DFT results

monoclinic MgZn4O5 (Cm), -2.4% isotropic strain within the (100) plane; LDA (remark: doubtful: the differences between the cells may be largely numerical noise or rounding); harmonic mean of the directional hole effective masses 0.561 m₀
cubic PbHfO3 (Pm-3m); GGA-PBEsol (remark: doubtful); harmonic mean of the directional hole effective masses 0.468 m₀
orthorhombic tridymite (SiO2) (C2221), +4.5% uniaxial strain along [010]; PBE+D4 (remark: doubtful); harmonic mean of the directional hole effective masses 2.303 m₀
Zn4SSe2Te (Aem2); GLLB-SC; harmonic mean of the directional hole effective masses 0.279 m₀
CaBa3O8 (R-3); GGA-PBE; harmonic mean of the directional hole effective masses 1.357 m₀
rhombohedral Ge2Bi2STe4 (R3m); r²SCAN+rVV10; harmonic mean of the directional hole effective masses 0.564 m₀
orthorhombic Cs2PtI3F3 (Fmm2); GGA-PBEsol (remark: doubtful: the gap is so narrow that the bands may be inverted); harmonic mean of the directional hole effective masses 0.413 m₀
hexagonal MgTe (P6_3mc), at p = 4.5 GPa; r²SCAN; harmonic mean of the directional hole effective masses 0.512 m₀
monoclinic Ga2Al2GeO8 (C2/m), at p = 6 GPa; GGA-PBEsol; harmonic mean of the directional hole effective masses 2.610 m₀
Zr4SSe7 (C2); LDA (remark: doubtful); harmonic mean of the directional hole effective masses 1.174 m₀
KLaSn2O6 (I-42m); GGA-PBE (remark: doubtful); harmonic mean of the directional hole effective masses 1.414 m₀
cuprite (Cu2O); GGA-PBEsol; harmonic mean of the directional hole effective masses 0.326 m₀; polycrystalline shear modulus in the Voigt-Reuss-Hill approximation 5.58 GPa; modulus of elasticity (Hill average) 16.50 GPa; C11 142.6 GPa; C12 125.1 GPa [lab value: hole mass = 0.58 m_e (cuprite), shear modulus = 10.35 GPa (Cu2O type, Hill average from single-crystal elastic constants, ultrasonic pulse), Young's modulus = 30.1 GPa, C11 = 116.5 GPa (pulse-echo), C12 = 108.6 GPa (cuprite, 293 K)]
monoclinic NaAu3S2 (C2/m); GGA-PBE; harmonic mean of the directional hole effective masses 1.874 m₀
tetragonal Li4SrSe2I2 (P4/mmm), -2% uniaxial strain parallel to [110]; RPBE; harmonic mean of the directional hole effective masses 0.781 m₀; strain energy 1.272 meV atom⁻¹; longitudinal stress in uniaxial tension (+) or compression (−) -0.763 GPa
tetragonal TlKPb2I6 (P4/mmm); GGA-PBEsol; harmonic mean of the directional hole effective masses 0.146 m₀
tetragonal Pb2SnTiO6 (P4mm); PBE+rVV10L; harmonic mean of the directional hole effective masses 0.632 m₀